DFT results

crystal & space group & system & theory & result & observed \\
\hline
BaGaBO3Cl2 & P6_3/m & - & SevenNet-l3i5+D3(BJ) (machine-learned potential) & lowest optical phonon at the zone centre (negative if imaginary) -72.01 cm⁻¹ & - \\
Pb4SSeTe2 & C2/m & - & MACE-MPA-0 (machine-learned potential) & lowest optical phonon at the zone centre (negative if imaginary) 25.93 cm⁻¹ & - \\
NaLaMoO5 & P4/nmm & - & DFT (PBEsol) & lowest optical phonon at the zone centre (negative if imaginary) -73.83 cm⁻¹; mean electronic relative permittivity 3.633; long-wavelength refractive index (mean over directions) 1.906; birefringence (extraordinary less ordinary index) -0.144 & - \\
Cd4SSe2Te & P3m1 & -2% biaxial strain in the (0001) plane & DFT (PBEsol) & lowest optical phonon at the zone centre (negative if imaginary) 22.25 cm⁻¹ & - \\
beta-SnTe & - & biaxially strained by -1.5% in the (001) plane & DFT (PBEsol) & lowest optical phonon at the zone centre (negative if imaginary) 35.30 cm⁻¹ & - \\
ordered Si0.125Ge0.875 & Amm2 & - & DFT (PBE) & lowest optical phonon at the zone centre (negative if imaginary) 59.00 cm⁻¹ & - \\
rock-salt LaP & Fm-3m & biaxially strained by +2.4% in the (001) plane & DFT (PBE) & lowest optical phonon at the zone centre (negative if imaginary) 114.2 cm⁻¹ & - \\
hexagonal LiI & - & -2.25% biaxial (0001) strain at constant perpendicular cell length & DFT (PBEsol) & lowest optical phonon at the zone centre (negative if imaginary) 26.12 cm⁻¹; mean electronic relative permittivity 3.375; long-wavelength refractive index (mean over directions) 1.837; birefringence (extraordinary less ordinary index) 0.005 & unstrained LiI (Fm-3m): electronic permittivity = 3.8 (tabulated); unstrained LiI (NaCl type, Fm-3m): refractive index = 1.96 (single crystal, at 470 nm) \\
MoPdGe & P4/nmm & - & MACE-MPA-0 (machine-learned potential) & lowest optical phonon at the zone centre (negative if imaginary) 68.75 cm⁻¹ & - \\
NaBiSn2O6 & P4/mmm & - & DFT (PBEsol) & lowest optical phonon at the zone centre (negative if imaginary) -147.5 cm⁻¹ & - \\
Pb2ZnSn2Te5 & P4mm & - & PET-MAD-S 1.6 (machine-learned potential) & lowest optical phonon at the zone centre (negative if imaginary) -70.37 cm⁻¹ & - \\
SiSn & Fmmm & -3.6% biaxial strain in the (010) plane & PET-OMat-S (machine-learned potential) & lowest optical phonon at the zone centre (negative if imaginary) 66.03 cm⁻¹ & - \\
ordered ZnS0.75Se0.25 & P3m1 & - & DFT (PBEsol) & lowest optical phonon at the zone centre (negative if imaginary) 47.29 cm⁻¹; mean electronic relative permittivity 6.375; long-wavelength refractive index (mean over directions) 2.525 & - \\
TiCu & P4/nmm & biaxially strained by -4.5% in the (001) plane & DFT-LDA & lowest optical phonon at the zone centre (negative if imaginary) 198.4 cm⁻¹ & - \\
Cd2AsBr & P3m1 & - & PBE+D3(BJ) & lowest optical phonon at the zone centre (negative if imaginary) 28.37 cm⁻¹ & - \\
SrCd2Ag & P4/mmm & - & DFT (PBEsol) & lowest optical phonon at the zone centre (negative if imaginary) 77.37 cm⁻¹ & - \\
In2AlN2As & P3m1 & - & DFT (PBEsol) & lowest optical phonon at the zone centre (negative if imaginary) 33.47 cm⁻¹ & - \\
ordered Hg0.8Mg0.2Se0.2Te0.8 & R3m & - & PET-OMAD-S (machine-learned potential) & lowest optical phonon at the zone centre (negative if imaginary) 12.48 cm⁻¹ & - \\
TiO2 & P3_221 & biaxially strained by -1.6% in the (0001) plane & rev-vdW-DF2 & lowest optical phonon at the zone centre (negative if imaginary) 56.06 cm⁻¹ & - \\
TaIr3 & Pm-3m & at the lattice parameters of CrIr3 & MACE-MPA-0 (machine-learned potential) & lowest optical phonon at the zone centre (negative if imaginary) 152.2 cm⁻¹ & - \\
Li2MgZrO4 & I-4m2 & - & PET-MAD-S 1.6 (machine-learned potential) & lowest optical phonon at the zone centre (negative if imaginary) -97.42 cm⁻¹ & - \\
HfMoTi2O8 & P422 & - & MACE-MPA-0 (machine-learned potential) & lowest optical phonon at the zone centre (negative if imaginary) -65.76 cm⁻¹ & - \\
InGaMgO4 & R3m & +3% biaxial strain in the (0001) plane & DFT (PBEsol) & lowest optical phonon at the zone centre (negative if imaginary) 101.2 cm⁻¹; mean electronic relative permittivity 4.138; long-wavelength refractive index (mean over directions) 2.034 & - \\
Ni2AuSn & Fm-3m & - & DFT (PBEsol) & lowest optical phonon at the zone centre (negative if imaginary) 134.8 cm⁻¹ & - \\